Ti$_6$CN$_5$ [P-1, #2], neutral $\mathrm{Va_{N}}$ center (site 3 of 3), 24-atom cell, chemical potentials of the pure elements by r²SCAN -> energy of formation 3.1 eV
CaF$_2$(010) slab [Pmc2$_1$, #26], 8.3 Å thick film by r²SCAN -> nearest-neighbor distance averaged over all atoms 2.232 angstrom, film thickness measured between the outermost atomic centers 6.993 angstrom, shortest interatomic distance d$_{min}$ 2.123 angstrom
tetragonal scheelite VBiO$_4$(001) slab, 8.8 Å thick film by PBE -> E$_{vac}$ − E$_{VBM}$ 7.2 eV
Al$_4$Ba [Immm, #71], $\mathrm{Rb_{Ba}}$ center, biaxial ε$_∥$ = -3% on (100), 11.1% Rb by PBE -> a 4.443 angstrom, lattice constant b 4.670 angstrom, cell length c 10.99 angstrom, doped-site bond distance d$_{avg}$, averaged over the 16 nearest neighbours 3.524 angstrom, change in average atomic volume -0.021 %
Zr$_2$Hf$_5$N$_7$ [R-3m, #166], $\mathrm{C_{N}}$ center (site 4 of 4), 14.3% C doping by LDA -> near-Fermi-level density of states (DOS, window half-width ≈ 0.4 eV) 0.291 states/eV per atom
CoO, (001)-oriented slab, about 12 Å thick, with manganese in place of the outermost cobalt by rVV10+U -> vacuum work function 3.6 eV
tetragonal CsHF$_2$(100) slab, 6.1 Å thick film by PBEsol -> film thickness measured between the outermost atomic centers 4.390 angstrom, shortest interatomic distance d$_{min}$ 1.091 angstrom
SnTaS$_4$ [P2/m, #10], two-dimensional (2D) nanosheet, number of layers: 1 by PBEsol (remark: doubtful: it includes the strain energy of another functional's geometry) -> ΔH$_f$ -0.7 eV atom⁻¹
CoAuAs$_2$(11-20) slab [P-3m1, #164], 3.8 Å thick film by r²SCAN (remark: doubtful: it includes the strain energy of another functional's geometry) -> surface formation energy 0.5 J/m^2
hcp Os, $\mathrm{Ru_{Os}}$ center, 1 of 36 replaced by PBE+rVV10L -> near-Fermi-level density of states (DOS, window half-width ≈ 0.4 eV) 0.613 states/eV per atom
Al$_2$Ga$_2$InAs$_5$ [I-4m2, #119] by PET-OMAD-S (machine-learned potential) -> incompressibility 63 GPa
ordered Ge$_{0.5}$Si$_{0.5}$O$_2$(010) slab [Cmmm, #65], 6.1 Å thick film by PBEsol -> electron affinity (EA) 5.5 eV
HgCdMgTe$_3$(010) slab [Imm2, #44], 9.2 Å thick film by r²SCAN -> electron affinity (EA) 3.9 eV
Fe2B [I4/mcm], (101) surface, 8.0 Å film by SevenNet-0 (machine-learned potential) -> surface formation energy 2.8 J/m^2
Ta$_3$ZrC$_4$ [Pm-3m, #221] by r2SCAN+D3(BJ)-ATM -> near-Fermi-level density of states (DOS, window half-width ≈ 0.4 eV) 0.284 states/eV per atom, VRH shear modulus G 232.1 GPa, Hill-averaged Young's modulus 559.6 GPa, excess enthalpy over a mechanical mixture of Fm-3m ZrC and Fm-3m TaC -3.783 meV per atom, Hill-averaged Poisson ratio 0.205, isotropic aggregate V$_P$ 7.116 km/s
2H-TaS$_2$, two-dimensional (2D) nanosheet, 2-layer slab by PW91 -> vacuum work function 6.0 eV; vs expt.: TaS2 (P63/mmc): work function 5.6 eV